Simulation summary

Formula & Symmetry & Case & Functional & E$_{vac}$ − E$_{F}$ [eV] & measured \\
\hline
hexagonal niobium disilicide & - & (0001) surface, 4.4 Å thin film & DFT (PBE) & 4.48 & NbSi2 (P6222): work function 4.34 eV \\
fcc indium metal & - & (001) surface, 21.6 Å thin film & DFT (PBEsol) & 4.05 & In (tetragonal, I4/mmm): work function 4.12 eV \\
rock-salt scandium monophosphide & Fm-3m & (001) surface, 15.9 Å thin film & DFT (PBE) & 4.42 & - \\
Cu2Sb-type manganese aluminum germanide & P4/nmm & (100) surface, 9.6 Å thin film & DFT-LDA & 4.57 & - \\
beta-nickel monoaluminide & - & (110) surface, 12.1 Å thin film & DFT (PBE) & 4.70 & work function 4.81 eV (CsCl structure (B2), (110) face, photoemission low-energy cutoff) \\
MnP-type platinum monosilicide & - & (010) surface, 7.2 Å thin film & DFT-LDA & 5.12 & PtSi (Pnma): work function 4.97 eV \\
NiYSi$_{3}$ & Cmmm & (100) surface, 3.9 Å thin film & r2SCAN meta-GGA & 4.43 & - \\
ordered Hf$_{0.5}$Ti$_{0.5}$B & Pmn2$_{1}$ & (100) surface, 9.4 Å thin film & DFT (PBEsol) & 3.75 & - \\